Simulation summary

[MS0] rhombohedral IrSr4O6 in R-3c: calculated widest gap near the Fermi level = 2.534 eV, calculated gap between filled and empty levels = 0.000 eV
[HSE06] orthorhombic CaF2 in Pnma, Ga_Ca center, substituted fraction x = 1/8: calculated widest gap near the Fermi level = 3.872 eV, calculated gap between filled and empty levels = 2.191 eV, net spin moment of the cell = 1 μB, largest spin moment on one atom = 0.277 μB; vs measured: undoped CaF2 (fluorite, Fm-3m): band gap 12.0 eV
[PBEsol] Zn5SSe2Te2 in Cm: calculated widest gap near the Fermi level = 0.988 eV, calculated gap between filled and empty levels = 0.988 eV
[DD-r2SCANH] orthorhombic CaTiO3 in Pnma: calculated widest gap near the Fermi level = 4.315 eV, calculated gap between filled and empty levels = 4.315 eV; vs measured: band gap 3.62 eV (orthorhombic perovskite, powder, 300 K, UV-vis diffuse reflectance)
[r2SCAN+D3(BJ)-ATM] rhombohedral MoSc3O6 in R-3, La_Sc center, substituted fraction x = 1/12: calculated widest gap near the Fermi level = 1.474 eV, calculated gap between filled and empty levels = 1.474 eV
[HSE06] monoclinic Hg4CdSe3Te2 in Cm, neutral V_Te center (next to 2 Cd and 2 Hg), 30-atom host supercell: calculated widest gap near the Fermi level = 0.856 eV, calculated gap between filled and empty levels = 0.856 eV
[HSE06] monoclinic AlGa4As3Sb2 in Cm, neutral Al_i center, 30-atom host supercell: calculated widest gap near the Fermi level = 0.361 eV, calculated gap between filled and empty levels = 0.000 eV
[PBEsol] triclinic Al3GaInP5 in P1, Cd_Al center (site 2 of 3), substituted fraction x = 1/12: calculated widest gap near the Fermi level = 1.359 eV, calculated gap between filled and empty levels = 0.000 eV
[HSE06] β′-MoO3, Mn_Mo center (4-fold site), substituted fraction x = 1/8 (remark: doubtful): calculated widest gap near the Fermi level = 1.864 eV; vs measured: undoped MoO3 (Pnma): band gap 2.8 eV (powder, diffuse reflectance)
[HISS] orthorhombic LaSe2 in Pma2, S_Se center (site 4 of 4), substituted fraction x = 1/16: calculated widest gap near the Fermi level = 0.977 eV, calculated gap between filled and empty levels = 0.977 eV; vs measured: LaSe2 (P21/c): band gap 1.06 eV (film, optical transmission)
[HSE06] orthorhombic PbCsBr3 in Cmcm, Cl_Br center (4-fold site), substituted fraction x = 1/18: calculated widest gap near the Fermi level = 3.625 eV, calculated gap between filled and empty levels = 3.625 eV
[HSE06] monoclinic Zn2Cd3Se2Te3 in Cm, Au_Cd center (next to 4 Se), substituted fraction x = 1/9: calculated widest gap near the Fermi level = 1.321 eV, calculated gap between filled and empty levels = 0.000 eV
[HSE06] MgCd4Hg3S8 in P3m1: calculated widest gap near the Fermi level = 1.324 eV, calculated gap between filled and empty levels = 1.324 eV
[TM] ST12 Ge, Te_Ge center (site 2 of 2), with 2.08% tellurium: calculated widest gap near the Fermi level = 0.279 eV, calculated gap between filled and empty levels = 0.000 eV
[r2SCAN+rVV10] Lu2Sn2O7 in Fd-3m, Cd substituting for Lu, 1 in 8 (remark: doubtful: the moment doesn't fit the electron count, so bands are partly filled on this k-mesh): calculated widest gap near the Fermi level = 3.266 eV, calculated gap between filled and empty levels = 0.000 eV
[HSE06] trigonal Zn3CdSe2Te2 in P3m1: calculated widest gap near the Fermi level = 0.862 eV, calculated gap between filled and empty levels = 0.862 eV
[LDA (VWN)] MgZn2S2Te in Imm2, Cu substituting for Mg, 1 in 5: calculated widest gap near the Fermi level = 0.671 eV, calculated gap between filled and empty levels = 0.000 eV
[r²SCAN] monoclinic V3BaO8 in P21/m: calculated widest gap near the Fermi level = 1.484 eV, calculated gap between filled and empty levels = 0.983 eV
[HSE06] monoclinic ZrAg2K2Te4 in C2: calculated widest gap near the Fermi level = 1.928 eV, calculated gap between filled and empty levels = 1.928 eV
[r2SCAN+D3(BJ)] rhombohedral AlInZn3Se6 in R3, As_Se center (next to 1 In and 3 Zn), substituted fraction x = 1/18: calculated widest gap near the Fermi level = 1.759 eV, calculated gap between filled and empty levels = 0.000 eV
[PBE0] HfWO5 in C2/m, neutral Xe interstitial, 28-atom cell: calculated widest gap near the Fermi level = 3.476 eV, calculated gap between filled and empty levels = 3.476 eV
[HSE06] Ag2PbSnCl6 in R3: calculated widest gap near the Fermi level = 4.055 eV, calculated gap between filled and empty levels = 4.055 eV
[PBE0] chalcopyrite InAgSe2, Nb_In center, substituted fraction x = 1/8 (remark: doubtful): calculated widest gap near the Fermi level = 1.067 eV; vs measured: undoped InAgSe2 (I-42d): band gap 1.2 eV
[GW (G0W0 from HSE06)] monoclinic Ga2Si2O7 in P21/c, Al_Ga center, substituted fraction x = 1/8: calculated widest gap near the Fermi level = 7.353 eV, calculated gap between filled and empty levels = 7.353 eV
[HSE12] trigonal TiHf4S4Se6 in P3m1, neutral Se_i center, 45-atom host supercell: calculated widest gap near the Fermi level = 0.888 eV, calculated gap between filled and empty levels = 0.888 eV
[HSE06] B-V2O5 in C2/c, Rh substituting for V, 1 in 8 (remark: doubtful): calculated widest gap near the Fermi level = 1.188 eV; vs measured: undoped V2O5 (orthorhombic layered (Pmmn)): optical gap 2.3 eV (single crystal, 300 K, transmission EELS)
[HSE06] stillwellite-type BaBAsO5, neutral B_i center, 24-atom host supercell: calculated widest gap near the Fermi level = 2.318 eV, calculated gap between filled and empty levels = 2.082 eV, net spin moment of the cell = 1 μB, largest spin moment on one atom = 0.159 μB
[SCAN0] monoclinic HgCuF5 in C2/m, Cd_Hg center, substituted fraction x = 1/4 (remark: doubtful): calculated widest gap near the Fermi level = 3.498 eV
[PBE0] hexagonal BaHSI in P63mc, neutral O_i center, 32-atom host supercell: calculated widest gap near the Fermi level = 5.201 eV, calculated gap between filled and empty levels = 5.201 eV
[GW (G0W0 from r2SCAN)] monoclinic Zn3Cd2Mg3Se8 in Pm: calculated widest gap near the Fermi level = 2.578 eV, calculated gap between filled and empty levels = 2.578 eV
[r²SCAN] orthorhombic NpNa3O4 in Fmmm, N_O center (site 2 of 3), substituted fraction x = 1/16: calculated widest gap near the Fermi level = 0.342 eV, calculated gap between filled and empty levels = 0.069 eV
[HSE06] stannite SnZnCu2S4, Si_Sn center, substituted fraction x = 1/4: calculated widest gap near the Fermi level = 1.485 eV, calculated gap between filled and empty levels = 1.485 eV